Calculated properties

At the HSE level, rock-salt ZnO in Fm-3m (+1% uniaxial strain along [001], other dimensions held) (remark: without LO-TO splitting) shows a highest Γ-point phonon frequency of 237 cm^-1. In experiments on unstrained ZnO (P63mc), the highest zone-centre phonon is 551.7 cm⁻¹ (single crystal, 10 K, inelastic neutron scattering).

At the optB88-vdW level, SrMgZnGa2 in I-4m2 (remark: without LO-TO splitting) shows a highest Γ-point phonon frequency of 259 cm^-1.

At the r²SCAN level, GaAlNP in No. 156 (under 3 GPa) (remark: without LO-TO splitting) shows a highest Γ-point phonon frequency of 695 cm^-1.

According to GGA-PBEsol, MgYPdAg in F-43m (remark: without LO-TO splitting) has a highest Γ-point phonon frequency of 222 cm^-1.

According to GGA-PBEsol, Ta2V2WMn in No. 99 (remark: without LO-TO splitting) has a highest Γ-point phonon frequency of 312 cm^-1.

According to r²SCAN, Ba2SH2 in No. 164 (under 3 GPa) (remark: without LO-TO splitting) has a highest Γ-point phonon frequency of 815 cm^-1.

According to GGA-PBEsol, SrZrPt2 in No. 123 (remark: without LO-TO splitting) has a highest Γ-point phonon frequency of 195 cm^-1.

According to MACE-MPA-0+D3(BJ) (machine-learned potential), α-Sb2Te3 (under uniaxial strain of +1.6% in the [1-100] direction) (remark: without LO-TO splitting) has a highest Γ-point phonon frequency of 172 cm^-1. Experimentally, unstrained Sb2Te3 (rhombohedral, R-3m) has a highest zone-centre phonon of 165 cm⁻¹ (Raman spectroscopy).

According to AM05, L10 VIr in No. 123 (remark: without LO-TO splitting) has a highest Γ-point phonon frequency of 251 cm^-1.

At the GGA-PBEsol level, CsK2Ag3Sb2 in No. 166 (remark: without LO-TO splitting) shows a highest Γ-point phonon frequency of 206 cm^-1.

According to r2SCAN+D3(BJ), Ti2GeAsTe2 in No. 115 (remark: without LO-TO splitting) has a highest Γ-point phonon frequency of 305 cm^-1.

At the GGA-PBEsol level, CdInPSe in No. 160 (remark: without LO-TO splitting) shows a highest Γ-point phonon frequency of 302 cm^-1.

At the r2SCAN+D3(BJ) level, K2Li2SeTe in P4mm (+2.4% uniaxial strain along [110], other dimensions held) (remark: without LO-TO splitting) shows a highest Γ-point phonon frequency of 351 cm^-1.

At the HSE level, Zn3Al in No. 12 (under biaxial strain of -1% in the (010) plane) (remark: without LO-TO splitting) shows a highest Γ-point phonon frequency of 283 cm^-1.

According to GGA-PBEsol, Lu2AgSn in No. 225 (remark: without LO-TO splitting) has a highest Γ-point phonon frequency of 138 cm^-1.

At the GGA-PBEsol level, wurtzite CdS in P63mc (-1% uniaxial strain along [0001]) (remark: without LO-TO splitting) shows a highest Γ-point phonon frequency of 297 cm^-1. Experimentally, CdS (F-43m) has a highest zone-centre phonon of 246 cm⁻¹ (film, 4.1 nm, 100 K, in situ resonant Raman).